Simulation summary

tetragonal Fe₄F₁₃ [P4̄m2, #115]; r2SCAN+U; volume 16 Å³ per atom
Pr3MnBi5 [P63/mcm]; r2SCAN; volume 30 Å³ per atom [measured: volume = 28.43 Å³/atom (193 K, diffraction)]
triclinic MgSO₃·5H₂O [P1, #1], no spin; r2SCAN+rVV10; volume 9 Å³ per atom
cubic Mn₄Ni₃CuAs₄ [P4̄3m, #215]; r2SCAN; volume 15 Å³ per atom
InAlS3 [R3m]; r2SCAN+rVV10; volume 22 Å³ per atom
cubic NaRhAs [P2₁3, #198]; r2SCAN; volume 22 Å³ per atom
NaBiHf2O6 [R3]; HSE06; volume 14 Å³ per atom
trigonal K₂MnF₆ (potassium hexafluoromanganate(IV)) [P3̄m1, #164]; r2SCAN; volume 14 Å³ per atom
NaFeS2 [I222]; r2SCAN; volume 26 Å³ per atom [measured: volume = 22.84 Å³/atom (diffraction)]
hexagonal CsKV₂Cl₆ [P6̄m2, #187]; r2SCAN+rVV10; volume 25 Å³ per atom
rhombohedral ZnHfF₆ [R3̄, #148]; PBE; volume 17 Å³ per atom
rhombohedral lanthanum nickel manganite [R3̄, #148]; r2SCAN+rVV10; volume 11 Å³ per atom
Cs2(BF4)Cl [I4/mcm]; PBEsol; volume 23 Å³ per atom
trigonal RbZr₂F₉ [P321, #150]; PBE; volume 22 Å³ per atom
monoclinic AcSn₂Br₇ [P2₁/m, #11]; r2SCAN+rVV10; volume 33 Å³ per atom
rhombohedral ZrAs₂O₆ [R3̄, #148]; r2SCAN; volume 17 Å³ per atom
L12 titanium trialuminide; PBE; volume 16 Å³ per atom
triclinic KV₃O₅ [P1, #1]; r2SCAN+U; volume 12 Å³ per atom
tetragonal CsK₂MnO₄ [I4̄2m, #121]; r2SCAN+U; volume 20 Å³ per atom
inverse perovskite Sr₃GeO [Pnma, #62]; r2SCAN+rVV10; volume 25 Å³ per atom [measured: volume = 25.73 Å³/atom (diffraction)]
orthorhombic Sc₄Be₅Si₃ [Pmm2, #25]; PBE; volume 14 Å³ per atom
Y3ScO4Br4 [Amm2]; vdW-DF3-opt2; volume 19 Å³ per atom
clinopyroxene SrCoGe₂O₆; r2SCAN+U; volume 13 Å³ per atom
wurtzite-stannite Cu₂CdSiS₄; r2SCAN; volume 19 Å³ per atom [measured: volume = 19.24 Å³/atom (diffraction)]
monoclinic CrVO₄ (chromium vanadate) [Cc, #9]; r2SCAN+U; volume 10 Å³ per atom [measured: CrVO4 (Cmcm): volume = 11.38 Å³/atom (diffraction)]
orthorhombic LiAg₂VO₄ [Pmn2₁, #31]; r2SCAN+rVV10; volume 13 Å³ per atom
orthorhombic Ag₃NiF₆ [Pmma, #51]; r2SCAN+U; volume 14 Å³ per atom
CaB4O6F2 [P-3], no spin; r2SCAN; volume 10 Å³ per atom
tetragonal Mn₄Pt₅Ga₂ [P4mm, #99]; r2SCAN; volume 16 Å³ per atom
rhombohedral Ba₂IrCl [R3̄m, #166]; r2SCAN+rVV10; volume 32 Å³ per atom
Ruddlesden-Popper Sr₃Mn₂O₇; r2SCAN+U; volume 12 Å³ per atom
orthorhombic YInF₆ [Imma, #74]; PBE; volume 24 Å³ per atom